* Li1 Nb1 O3 (Amm2): PBEsol volume 12 Å³/atom; vs measured: Li1 Nb1 O3 (R3c): volume 10.55 Å³/atom (diffraction)
* C1 In2 S1 V1 (P-6m2): PET-OMat-S (machine-learned potential) shear modulus (Hill average) 22.75 GPa, Young's modulus (Hill average) 61.97 GPa, elastic constant C11 134.6 GPa, elastic constant C12 73.50 GPa, elastic constant C13 25.79 GPa, elastic constant C33 156.3 GPa
* La1 O6 Sc3 (R3): MACE-MPA-0 (machine-learned potential) elastic constant C44 63.10 GPa, Poisson's ratio (Hill average) 0.293, longitudinal speed of sound in a polycrystal 6.873 km/s, transverse speed of sound in a polycrystal 3.721 km/s, elastic Debye temperature 525.8 K
* Cd2 Hg5 S7 (R3m): WC formation energy -0.4 eV/atom
* Co9 Ta2 Ti1 (P-3m1), under uniaxial strain of +1.2% in the [0001] direction: SevenNet-l3i5 (machine-learned potential) volume 12 Å³/atom
* elpasolite (K2NaAlF6): PBE+D3(BJ) calculated band gap 6.9 eV
* Hf2ZrTiO8 (I-42m): MACE-MPA-0 (machine-learned potential) formation energy -3.5 eV/atom
* Al1 B1 N2 (R3m), +1% isotropic strain within the (0001) plane: PBEsol (remark: doubtful) hole mass (harmonic mean over directions) 0.677 m_e
* TlGaNP (R3m), at 3 GPa: SevenNet-l3i5 (machine-learned potential) volume 17 Å³/atom
* Ag1 Mn6 Ni1 (P4/mmm): PBEsol (remark: doubtful) formation energy 0.3 eV/atom
* Al1 S1 Se1 Tl1 (R3m), +1.5% isotropic strain within the (0001) plane: r²SCAN energy relative to the unstrained cell 3.653 meV/atom, mean in-plane stress, positive in tension 1.776 GPa
* Co1 Ni1 Ru1 (Cm): PBEsol volume 11 Å³/atom